DFT results

formula  space group  system  theory  remark  cell volume per atom [Å3/atom]  experimental value
NiCoFe2  P4/mmm, no. 123  +0.5% uniaxial strain along [001]  EAM (force field)  doubtful: it relaxed to a cell whose proportions differ from the given one's by over 8%  11.5  -
MnIr  Pm-3m, no. 221  -  MACE-MPA-0 (machine-learned potential)  -  14.1  MnIr (P4/mmm): volume = 13.53 Å³/atom (diffraction)
Cr2Nb2CN  P4mm, no. 99  -4.5% uniaxial strain along [100]  r²SCAN  -  11.0  -
tetrataenite (FeNi)  -  started as Cmmm  MACE-MPA-0 (machine-learned potential)  -  11.4  volume = 11.49 Å³/atom (diffraction)
GeSi3C4  R3m, no. 160  at 5 GPa  GFN1-xTB (tight binding)  -  11.2  -
VLiNBr  P-6m2, no. 187  at 2 GPa  PBE+D3(BJ)  -  12.0  -
ZnMgO2  P-3m1, no. 164  -  PBEsol+D3  -  9.4  -
Al5Cu  Pmmn, no. 59  at 3 GPa  r²SCAN  -  14.7  -
Hf2N  P42/mnm  -  PET-OMat-S (machine-learned potential)  -  15.5  -
Cu5CdO6  P3m1, no. 156  at 8 GPa  MACE-MPA-0 (machine-learned potential)  doubtful: it relaxed to a cell whose proportions differ from the given one's by over 8%  11.6  -
2H-InCuO2  -  -  LDA  -  13.1  InCuO2 (R-3m): volume = 13.60 Å³/atom (diffraction)
MoIr  Pm-3m  -  r²SCAN  -  15.3  MoIr (Pmma): volume = 14.64 Å³/atom (diffraction)
Mn2Ta  P63/mmc, no. 194  -1.6% biaxial strain in the (0001) plane  CHGNet 0.3.0 (machine-learned potential)  -  13.0  unstrained Mn2Ta (P63/mmc): volume = 13.26 Å³/atom (diffraction)
PtAl7  R-3m  -  EAM (force field)  doubtful: it relaxed to a cell whose proportions differ from the given one's by over 8%  16.1  -
Ni3PtTi4Si4  Pm, no. 6  -  r²SCAN  -  13.4  -
rock-salt InN  Fm-3m  -  SevenNet-l3i5 (machine-learned potential)  -  13.1  InN (P63mc): volume = 15.39 Å³/atom (diffraction)